Calculated properties

Q: What does HSE06@PBE give for GeSiN2O (Cm, #8) (ε_[010] = +1%, uniaxial)?
A: The calculated smallest direct gap is 4.857 eV.

Q: What does SevenNet-l3i5 (machine-learned potential) give for Na2NiO2 (Immm, #71)?
A: The volume is 13 Å³/atom.
In the lab, Na2NiO2 (Cmc21) shows a volume of 11.84 Å³/atom (diffraction).